According to PBE, the wurtzite InN(11-20) surface (P63mc, no. 186) (9.0 Å film) has an electron affinity χ of 4.95 eV. Experimentally, InN (P63mc) has an electron affinity of 5.8 eV (approximate value).
At the PET-OMAD-S (machine-learned potential) level, orthorhombic Ga2AlPAs2 (Imm2, no. 44) shows a wavenumber of the lowest-lying optical phonon at the Brillouin zone centre (negative if imaginary) of 71.83 cm⁻¹.
According to PBE, a neutral sodium vacancy (V_{Na}) (site 3 of 4) in orthorhombic Na6AuCuO4 (Cmmm, no. 65) (48-atom cell) has a total spin magnetic moment of the cell of 1 μB and a largest single-site spin moment (m_max) of 0.128 μB.
At the PBEsol level, a neutral arsenic vacancy (V_{As}) (site 1 of 2) in trigonal B3As2Sb (P3m1, no. 156) (24-atom cell) shows an average outward breathing displacement of the defect's nearest neighbours of 0.725 Å and a greatest distance moved by any host atom of 0.917 Å.
According to r2SCAN, neutral antisite zirconium on the titanium sublattice (Zr_{Ti}) (site 1 of 2) in rhombohedral ordered Zr0.4Ti0.6N (R-3m, no. 166) (40-atom cell, from the pure elements) has a formation enthalpy of 0.16 eV.
At the HSE06@PBE level, the (001) surface of ZrOS (P213) (11.5 Å film) shows an E_vac − E_VBM of 5.54 eV.
At the r2SCAN level, the orthorhombic WSiGe(010) surface (Pmmn, no. 59) (8.1 Å film) shows a N(E) within ~0.2 eV of EF of 0.598 states/eV per atom.
At the r²SCAN+rVV10 level, a neutral aluminum vacancy (V_{Al}) (next to 8 Rh) in tetragonal IrRh4Al5 (P4/m, no. 83) (30-atom cell, from the pure elements) (remark: doubtful: it includes the strain energy of another functional's geometry) shows a formation enthalpy of 2.49 eV.
At the PBE+D3(BJ) level, a neutral S vacancy in Mo2SSe3 (P3m1) (under -1% of biaxial strain in the (0001) plane, 24-atom cell) shows an average outward breathing displacement of the defect's nearest neighbours of -0.026 Å and a greatest distance moved by any host atom of 0.035 Å.
At the PBE level, 3C-SiC (F-43m, no. 216) shows a shear modulus (VRH average) of 185.0 GPa, a VRH-averaged elastic modulus E of 430.7 GPa, an elastic constant C11 of 383.1 GPa, an elastic constant C12 of 128.9 GPa, an elastic constant C44 of 238.0 GPa and an isotropic Poisson ratio (VRH) of 0.164. Experiment gives it a shear modulus of 192 GPa (zinc blende (3C, beta), quoted earlier experiment), a Young's modulus of 450 GPa (polycrystal, CVD, average of commercial grades), a C11 of 395 GPa, a C12 of 142 GPa (cubic), a C44 of 256 GPa (β, single crystal, 298 K) and a Poisson's ratio of 0.19 (β).
According to r2SCAN, tellurium at the antimony position (Te_{Sb}) (next to 4 Al) in monoclinic GaAl3PSb2As (Pm, no. 6) (1 in 8) (remark: doubtful) has a ΔE_sub of 0.39 eV.
At the PBE level, the orthorhombic FeTeSe(100) surface (Pmn21, no. 31) (9.4 Å film) (remark: doubtful) shows a nearest-neighbor distance averaged over all atoms of 2.361 Å, a vertical distance between the film's topmost and bottommost nuclei of 7.754 Å and a shortest interatomic distance d_min of 2.248 Å.